r2SCAN predicts that C3Mn4Mo2Zn3 in C2/c, No. 15 has a (ρλ)_max (worst transport axis) of 275 ×10⁻¹⁶ Ω m². r2SCAN predicts that Ca2P3Zn2 in C2/m, No. 12 has a volume per atom of 19.8 Å3/atom. r2SCAN gives CoPS in Pmn21 a formation energy per atom of -0.61 eV per atom. r2SCAN gives BiCuMgS3 in P21/m, No. 11 a magnitude of CQ(Cu) of 30.2 MHz, a highest-frequency Cu NQR line of 15.4 MHz, an electric field gradient Vzz at Mg of -1.90 ×10²¹ V/m², a Mg-site field-gradient asymmetry parameter of 0.10, a magnitude of CQ(Mg) of 9.12 MHz and a highest-frequency Mg NQR line of 2.73 MHz. r²SCAN+rVV10 predicts that CrIKO6 in P21/c, No. 14 has an energy above the hull (EAH) of 4 meV atom⁻¹, a cohesion energy of 3.95 eV per atom, a mass density of 3.79 g cm⁻³ and a formation enthalpy with spin-orbit coupling of -1.366 eV per atom. HSE06 gives RbLiPtBr6 in P312 a calculated bandgap of 2.80 eV. r2SCAN predicts that Remeika phase Ir4Nd3Sn13 in Pm-3n, No. 223 has an average net Bader charge per Nd atom of 1.54 e, an average net Bader charge per Ir atom of -1.40 e and an average net Bader charge per Sn atom of 0.08 e. r2SCAN predicts that Ca4Ag3Zn in Pmm2 has a formation energy per atom of -0.29 eV per atom. r2SCAN gives Ta2AuZn in P4mm a formation energy per atom of -0.09 eV per atom. r2SCAN predicts that Br2KO4Sb3 in Amm2, No. 38 has a calculated minimum direct band gap of 2.64 eV and a calculated E_gap with SO coupling of 2.11 eV. HSE06 gives Ba2Cl11Cr2Rb in I4/mmm, No. 139 a max. abs. magnetic moment per Cr atom (within atomic spheres) of 2.74 μ_B. r2SCAN gives Fe5NiIr6 in Cmmm a magnetization M of 0.00 μB/atom. r2SCAN predicts that Pt6SbSc in P4/mmm, No. 123 has a B0 of 214 GPa. HSE06 predicts that AgCsSe4 in P212121, No. 19 has a calculated bandgap of 2.06 eV. Measurements on it find a band gap of 1.63 eV (optical diffuse reflectance). r2SCAN predicts that Ti8Nb2Ir in C2/m has a largest spin magnetic moment in an atom-centered sphere of 0.66 μ_B. r2SCAN predicts that GaHoPd in Pnma, No. 62 has an elastic stiffness constant C11 of 132 GPa, an elastic stiffness constant C12 of 70.7 GPa, an elastic stiffness constant C13 of 86.2 GPa, an elastic stiffness constant C22 of 179 GPa, an elastic stiffness constant C23 of 97.2 GPa and an elastic stiffness constant C33 of 160 GPa. r2SCAN gives CuPd2Sc4Zn in R-3m, No. 166 a real part of the dielectric function at 633 nm of -3.8 and an imaginary dielectric function ε2(633 nm) of 6.1. HSE06 gives CoGaNd3Se7 in P63, No. 173 (remark: 4f levels left out) a calculated minimum direct band gap of 2.32 eV. r2SCAN predicts that Ba2Ga3Ge in Fmmm, No. 69 has a reflectance dip wavelength of 520 nm and a reflectivity at the dip wavelength of 37 %. r2SCAN predicts that Ca2Ge3InPd4 in P-4m2, No. 115 has a Ca 3d projected DOS at the Fermi level (states/eV per Ca atom) of 0.39, a Pd 4d projected DOS at the Fermi level (states/eV per Pd atom) of 0.27, an In 5s projected DOS at the Fermi level (states/eV per In atom) of 0.057, an In 5p projected DOS at the Fermi level (states/eV per In atom) of 0.48, a Ge 4s projected DOS at the Fermi level (states/eV per Ge atom) of 0.039 and a Ge 4p projected DOS at the Fermi level (states/eV per Ge atom) of 0.55. r²SCAN+SOC gives GeO8Rb3Tl3 in R-3m, No. 166 a spin-orbit-induced spin splitting in the valence band of 0.00 meV, a k-linear spin-splitting coefficient of the valence band of 0.00 eV Å, a conduction-band spin splitting of 0.00 meV and a spin-splitting coefficient α for conduction electrons of 0.00 eV Å. r²SCAN+U predicts that CeCl8Cu2Tl in Cmmm, No. 65 has an average net Bader charge per Tl atom of 0.81 e, an average net Bader charge per Ce atom of 2.22 e, an average net Bader charge per Cu atom of 0.89 e and an average net Bader charge per Cl atom of -0.60 e. r2SCAN gives GeIn2K2O6 in C2/m, No. 12 an average net Bader charge per K atom of 0.85 e, an average net Bader charge per In atom of 1.90 e, an average net Bader charge per Ge atom of 2.44 e and an average net Bader charge per O atom of -1.32 e. r²SCAN+rVV10 gives Cs2KNaSe2 in Ibam, No. 72 an electron effective mass m* of 0.29 mₑ. r2SCAN gives Au2Ba5Pt2 in Cmce, No. 64 a calculated bandgap of 0.00 eV. r²SCAN+U predicts that NiCr(PO4)2 in P21/m has a largest spin magnetic moment in an atom-centered sphere of 1.81 μ_B. r2SCAN gives La3CoZn in C2/m a real part of the dielectric function at 633 nm of -3.0 and an imaginary dielectric function ε2(633 nm) of 23. r²SCAN+SOC gives C10H16Ag2I4N4 in P-1 a spin-orbit-induced spin splitting in the valence band of 0.00 meV, a k-linear spin-splitting coefficient of the valence band of 0.00 eV Å, a conduction-band spin splitting of 0.00 meV and a spin-splitting coefficient α for conduction electrons of 0.00 eV Å. r2SCAN predicts that V6PdAs in Pm-3 has an interband contribution to ε2 at 0.5 eV of 83, an interband contribution to ε2 at 0.75 eV of 66, an interband contribution to ε2 at 1 eV of 62, an interband contribution to ε2 at 1.25 eV of 60, an interband contribution to ε2 at 1.5 eV of 60 and an interband contribution to ε2 at 2 eV of 31. r²SCAN+rVV10 shifted to the HSE06 gap gives Bi2K2NaSc in Ibam, No. 72 a calculated energy difference ΔE (absorption onset minus band gap) of 0.40 eV, an optical absorption edge at 10 μm⁻¹ (direct transitions only) of 2.02 eV and a photovoltaic efficiency limit of a 0.5 μm film from direct optical transitions of 21.6 %. r2SCAN predicts that NSnSr in P4/nmm, No. 129 has a density of states at the Fermi energy of 0.18 per eV per atom. r2SCAN gives BaPdAu11 in C2/m a (ρλ)_max (worst transport axis) of 26.4 ×10⁻¹⁶ Ω m².